Simulation summary

Calculations on CaF2-type Ga$_{2}$Pt with DFT-PBEsol yield a volume of 17.3 Å³/atom. In the lab, it shows a volume of 17.21 Å³/atom (diffraction).
Calculations on ordered Sc$_{0.5}$In$_{0.5}$N in P4/mmm with DFT (LDA) yield a volume of 11.7 Å³/atom.
With PET-OMat-S (machine-learned potential), we obtain for CSnTi$_{2}$ MAX phase a volume of 15.1 Å³/atom.
Calculations on sodium indate in R$\bar{3}$m with TPSS yield a volume of 15.6 Å³/atom.
With PET-OMAD-S (machine-learned potential), we obtain for ordered Cs$_{0.25}$K$_{0.75}$Br in Pm$\bar{3}$m a volume of 38.8 Å³/atom.
Calculations on CSi3 in R3m with DFT-PBEsol yield a volume of 14.4 Å³/atom.
With revPBE, we obtain for antifluorite magnesium germanide in Fm$\bar{3}$m a volume of 22.8 Å³/atom.
Calculations on β-GaHO$_{2}$ with DFT-PBEsol yield a volume of 7.8 Å³/atom. When GaHO2 (Pnma) is measured, the volume is 8.19 Å³/atom (diffraction).